First-principles data

r2SCAN+U+rVV10 run on vanadium dibromide in Fd-3m, cubic finished: heat of formation = -1.21 eV per atom [observed: VBr2 (P-3m1): formation enthalpy = -87.3 kcal/mol (298 K)]
DFT-r2SCAN run on BaIn9Ir2 in P6/mmm, hexagonal finished: volume per atom = 24.9 Å³/atom [observed: volume = 24.16 Å³/atom (293 K, diffraction)]
r2SCAN+rVV10 run on Cs2Cu2ZrSe4 in C222 finished: net magnetic moment μ = 0.00 μB per atom
DFT-r2SCAN run on CoGe2MnSr in P4/nmm, tetragonal finished: net magnetic moment μ = 0.00 μB per atom